Computed values

## Au2BaGeS4 [#23]
r²SCAN results
refractive index for polarisation parallel to the a-axis: 2.642
refractive index for light polarized along the b axis: 2.461
refractive index for polarisation parallel to the c-axis: 2.391

## MgTe [#160]
r²SCAN results
no: 2.224
refractive index for polarisation parallel to the c-axis: 2.236

## ordered AlSb0.5As0.5 [#122]
r²SCAN and r²SCAN+rVV10 results
no: 3.060
refractive index for polarisation parallel to the c-axis: 3.060

## Zn2Sr2O2SeS [#156]
r²SCAN results
no: 2.210
refractive index for polarisation parallel to the c-axis: 2.004

## Nb2O13Se4 [#7]
r²SCAN results
refractive index for light polarized along the b axis: 1.990
refractive index for light polarized at θ = 8° from z and φ = 180° from x: 2.035
refractive index for light polarized at θ = 82° from z and φ = 0° from x: 2.122

## GaGeAsSe [#156]
r²SCAN results
no: 3.155
refractive index for polarisation parallel to the c-axis: 2.739

## CsClO3 [#160]
r²SCAN results
no: 1.594
refractive index for polarisation parallel to the c-axis: 1.492
experiment: refractive index 1.587 (powder, at 589 nm, in the basal plane, grain immersion in white light), refractive index 1.508 (powder, at 589 nm, along c, grain immersion in white light)

## Zr3Y4O12 [#1]
r²SCAN results
refractive index for light polarized at θ = 43° from z and φ = 68° from x: 2.035
refractive index for light polarized at θ = 74° from z and φ = 176° from x: 2.076
refractive index for light polarized at θ = 51° from z and φ = −81° from x: 2.081

## AlGaMgS4 [#82]
r²SCAN results
no: 2.113
refractive index for polarisation parallel to the c-axis: 2.149

## MoSeS [#187]
r²SCAN and r²SCAN+rVV10 results
no: 3.940
refractive index for polarisation parallel to the c-axis: 2.525

## AlPO4 [#5]
r²SCAN results
refractive index for light polarized at θ = 41° from z and φ = 180° from x: 1.417
refractive index for light polarized at θ = 49° from z and φ = 0° from x: 1.424
refractive index for light polarized along the b axis: 1.426
experiment: AlPO4 (P3221): refractive index 1.5235 (at 589 nm, in the basal plane, mineralogical optical data)

## BiBa4PO [#107]
r²SCAN results
no: 2.862
refractive index for polarisation parallel to the c-axis: 2.774